Task: estimate the PET-MAD-S 1.6+D3(BJ) (machine-learned potential) result for RbN3 (space group P4/mmm).
Answer: min. optical phonon freq. at Γ (imag. as negative) 109.1 cm^-1

Measurements on Al (Fm-3m) find a C11 of 105.6 GPa (single crystal, 298 K), a C12 of 60.41 GPa (single crystal, 300 K) and a C44 of 29 GPa (fcc, single crystal).
Q: What does GGA-PBE give for alpha-aluminium?
A: The density of states within about 0.2 eV of the Fermi energy is 0.386 states/eV per atom, the mean carrier speed at the Fermi energy is 15.05 10⁵ m/s, the elastic stiffness coefficient c<sub>11</sub> is 118.0 GPa, the elastic stiffness coefficient c<sub>12</sub> is 59.24 GPa and the elastic stiffness coefficient c<sub>44</sub> is 38.80 GPa.